Computed values

Formula, Space group, System, lab value, Functional, Result
Hf2Sn intermetallic, No. 65, (100) in-plane biaxial strain of +1%, -, PBEsol, atomic volume 21.1 Å^3/atom
Mg2Pt intermetallic, No. 15, -, "Mg2Pt (I4/mcm): formation enthalpy = -196 kJ/mol (at 298 K, by solution calorimetry)", PBEsol, ΔEf -0.59 eV per atom
ordered CdS0.25Se0.5Te0.25, No. 160, -, -, PET-OMat-S (machine-learned potential), atomic volume 30.5 Å^3/atom
2H-CuAlO2, P63/mmc, -4.5% uniaxial strain along [1-100], -, r2SCAN, average transverse strain 0.850 %